First-principles data

Q: What does rev-vdW-DF2 give for the (010) orthorhombic YIn2N3 surface in Immm (4.8 Å slab)?
A: The ionization potential (IP) is 4.31 eV.

Task: estimate the MACE-MPA-0 (machine-learned potential) result for Cr2TaNbO8 in Imm2.
Answer: VRH shear modulus G 85.95 GPa, polycrystalline Young's modulus (Hill) 226.6 GPa, highest zone-center phonon frequency of the computed cell 798.8 cm-1, energy relative to the composition-weighted average of CrTaO4 and CrNbO4 in their I41md forms 0.236 meV/atom, polycrystalline Poisson's ratio ν (Hill average) 0.318 and longitudinal sound speed in the polycrystalline material 7.220 km/s
Experimentally, Cr2TaNbO8 (alloy, P42/mnm) has a shear modulus of 119 GPa (impulse excitation) and a Young's modulus of 291 GPa (impulse excitation).

Task: estimate the LDA result for rhombohedral MnS in R-3m.
Answer: max. atomic spin moment m_s 4.120 Bohr magnetons
In the lab, MnS (α, Fm-3m) shows an ordered moment of 5 μB (for Mn, low temperature, neutron diffraction).

Task: estimate the SevenNet-l3i5+D3(BJ) (machine-learned potential) result for orthorhombic Sn3ZnO4 in Pmm2 (remark: without LO-TO splitting).
Answer: ω_max(Γ) 490 cm-1